Formula	Space group	System	experiment	Theory	V/N [Å^3/atom]
BaHgO2	R-3m	-	BaHgO2 (P6322): volume = 20.59 Å³/atom (diffraction)	PET-OMAD-S (machine-learned potential)	23
LuZnSn	F-43m	-	-	PBEsol	22
SrHgO2	R-3m	(0001)-plane biaxial strain: -1.5%	unstrained SrHgO2 (P3221): volume = 20.14 Å³/atom (diffraction)	r2SCAN	20
NbP	I41md	-	-	PBE	16
rock salt SrO	-	(001)-plane biaxial strain: -2%	unstrained SrO (Fm-3m): volume = 17.01 Å³/atom (diffraction)	PBEsol	16
Na2LiY3S6	C2/m	-	-	PBEsol	21
Sr4Cl7F	P-43m	-	-	vdW-DF-C09	26
TiNbCN	P3m1	-	-	PET-OMat-S (machine-learned potential)	11
Ni3Cu3Sn2	P-6m2	-	-	PBEsol	13
SnSi3	P3m1	-	-	r2SCAN	23
Au2CuIn	P3m1	-	-	PET-OMAD-S (machine-learned potential)	17
L21 ScNi2In	-	-	-	SCAN	15
Sc3AlN4	R-3m	-	-	LDA	10
MgZnSSe	P3m1	(0001)-plane biaxial strain: -1.5%	-	PBEsol	22
MgZn3Se4	Cm	-	-	PET-OMAD-S (machine-learned potential)	23
alpha-AlF3	R-3c	-	volume = 10.90 Å³/atom (diffraction)	PET-OMAD-S (machine-learned potential)	11
Ti3Ru2Al	P4/mmm	-	-	PBEsol	15
In2SbP	P-4m2	-	-	PBE	32
half-Heusler MgAgSb	-	-	MgAgSb (I-4c2): volume = 22.27 Å³/atom (diffraction)	LDA	22
Nowotny–Juza LiZnP	-	-	volume = 16.08 Å³/atom (diffraction)	PET-OMat-S (machine-learned potential)	16
InB3P4	P-4m2	-	-	GFN1-xTB (tight binding)	15
cubic KTaO3	-	(001)-plane biaxial strain: -2%	unstrained KTaO3 (Pm-3m): volume = 12.69 Å³/atom (298 K, diffraction)	PBEsol	12
A15 V3Si	-	-	volume = 13.24 Å³/atom (diffraction)	SevenNet-0 (machine-learned potential)	13
MoSiAs	P4/nmm	-	-	PET-MAD-S 1.6 (machine-learned potential)	15